[GGA-PBEsol] Ga2AlB2N5 (R3m): bulk elastic modulus = 233 GPa
[DFT-LDA] L10 CoPt (P4/mmm): magnetic moment = 1.0 μB per atom [lab value: net moment 1.2 μB/atom]
[BEEF-vdW] orthorhombic YCuZn (Cmcm): formation energy from the elements = -0.3 eV atom⁻¹
[PET-OMat-S (machine-learned potential)] tetragonal IrAgCu2 (P4/mmm) (remark: without LO-TO splitting): maximum zone-center phonon frequency (no LO-TO splitting) = 218 cm-1